| Crystal | Symmetry | System | Method | Remark | Result | measured |
|---|---|---|---|---|---|---|
| orthorhombic Sn5Rh3Ba2 | Ibam, orthorhombic | (121) facet | r2SCAN meta-GGA | - | work function φ 2.7 eV | - |
| trigonal Bi2Sr2S5 | P-3m1, trigonal | - | rev-vdW-DF2 | - | formation energy -1.2 eV/atom | - |
| orthorhombic FeMg2O4 | Cmmm, orthorhombic | - | r²SCAN+U | - | calculated VBM–CBM gap 1.8 eV | - |
| tetragonal Ga5Co4Fe | P4/mmm, tetragonal | - | PBEsol+DMFT at 600 K with a fixed double counting | - | minimum of the magnetic-ion character at the VBM and at the CBM (DMFT, 0 if gapless or if the gap is set by a wide band) 0.00 % | - |
| chalcopyrite MgSiAs2 | I-42d | - | AFQMC on cohesion (with the RPA's size correction) | - | AFQMC cohesive energy 3.46 eV/atom; correlation share of E_coh 45.8 % | - |
| orthorhombic P4Se5 | Pna21, orthorhombic | (102) facet | r²SCAN+D4 | perhaps lowered by a distortion | E_surf 0.1 J/m² | - |
| orthorhombic ZnMgCa | Amm2, orthorhombic | - | r2SCAN meta-GGA | - | atomic volume 24 Å³ per atom | - |
| tetragonal Co4Fe3Si | I4/mmm, tetragonal | (100) facet | r2SCAN meta-GGA | - | E_surf 2.5 J/m² | - |
| orthorhombic iron diboride | Pnma, orthorhombic | - | r2SCAN meta-GGA | - | atomic volume 7 Å³ per atom | FeB2 (P6/mmm): volume = 8.12 Å³/atom (diffraction) |
| orthorhombic Zn3Sr2Si | Fmmm, orthorhombic | - | r2SCAN meta-GGA | - | formation energy -0.3 eV/atom | - |
| tetragonal TiScAs | P4/nmm, tetragonal | - | r2SCAN meta-GGA | the magnetic order is undecided | magnetic moment 0.0 Bohr magnetons per atom | - |
| double perovskite MgLa2GeO6 | - | - | HSE06 hybrid DFT | - | formation energy -2.9 eV/atom | - |
| B6As | R-3m | - | r2SCAN meta-GGA | - | bulk elastic modulus 191 GPa | bulk modulus = 150 GPa (powder, 300 K, synchrotron X-ray diffraction in a diamond anvil cell) |
| ε′-iron monohydride | - | - | r2SCAN meta-GGA | - | maximum local moment m_max 2.54 μB; saturation magnetic polarisation J_s 2.20 T; magnitude of the spin polarisation P at the Fermi energy 66 %; lowest energy among non-FM spin configurations, referenced to FM 38 meV per magnetic atom | FeH (ε' (double hcp), P63/mmc): saturation moment per atom = 1.1 μB (0 K, approximate, x about 1) |
| As16S17 | P2 | (10-2) surface | r²SCAN+rVV10 | - | E_surf 0.2 J/m² | - |
| monoclinic Sc5O6 | C2/m, monoclinic | (001) facet | r2SCAN meta-GGA | - | E_surf 1.5 J/m² | - |
| rhombohedral CuGeAsSe | R3m, rhombohedral | (0001) facet | r2SCAN meta-GGA | - | E_surf 0.4 J/m² | - |
| orthorhombic barium thiosilicate | Pnma, orthorhombic | (001) facet | r2SCAN meta-GGA | - | E_surf 0.3 J/m² | - |
| tetragonal TaSc4N5 | I4/m, tetragonal | - | r2SCAN meta-GGA | - | formation energy -2.0 eV/atom | - |
| orthorhombic GaTcSc | Imma, orthorhombic | - | r2SCAN meta-GGA | - | magnetic moment 0.0 Bohr magnetons per atom | - |
| orthorhombic In5Sc3 | Cmmm, orthorhombic | - | r2SCAN meta-GGA | - | calculated VBM–CBM gap 0.0 eV | - |
| Ti3Sn | Pm-3m | - | DFT (PBEsol) | - | G-modulus 40 GPa; Young's modulus E 108 GPa | - |
| monoclinic MnSe2O5 | C2/c, monoclinic | - | r²SCAN+U | - | magnetic moment 0.0 Bohr magnetons per atom | - |
| Fe3SnC | Pm-3m | - | DFT (PBEsol) | the magnetic order is undecided | maximum local moment m_max 0.48 μB; saturation magnetic polarisation J_s 0.00 T; magnitude of the spin polarisation P at the Fermi energy 0.00 %; lowest energy among non-FM spin configurations, referenced to FM -1 meV per magnetic atom | - |